First-principles data

compound	space group	system	method	volume [Å³/atom]	experiment
PtPdAgSi	P4mm	-	PET-OMat-S (machine-learned potential)	15	-
SrAl2O4	P6322	-	rigid-ion Morse (force field)	14	SrAl2O4 (P21): volume 13.71 Å³/atom (diffraction)
vacancy-ordered double perovskite Cs2TeBr6	No. 225	-	r²SCAN	38	volume 35.85 Å³/atom (diffraction)
Ga2Ir4ZrHf	No. 65	-	SevenNet-l3i5 (machine-learned potential)	16	-
GaCdSbS	No. 160	-0.8% (11-20) biaxial strain	HSE	27	-
ZnCu2SiO4	No. 82	-	r²SCAN	11	-
SrGeP	No. 129	-	GGA-PBEsol	25	-
Nb5CN4	P-6m2	-	MACE-MPA-0 (machine-learned potential)	11	-
Al4NbZr	No. 216	-0.5% (001) biaxial strain	GGA-PBEsol	16	-
BaCa2P2	P-3m1	+3% uniaxial strain along [11-20]	r²SCAN	31	-
alpha-cristobalite GeO2	No. 92	-	rev-vdW-DF2	15	GeO2 (P42/mnm): volume 9.20 Å³/atom (diffraction)
TaKAs2	No. 122	-	HSEsol	33	-
PbIn2S2Te2	R3m	-	optB88-vdW	29	-
LiAgAl2Se4	I-42m	-	PET-OMat-S (machine-learned potential)	24	-
Ti3Zr3Ge2P	No. 189	-	vdW-DF3-opt2	17	-
Ga7PSb6	I-4m2	-	HISS	27	-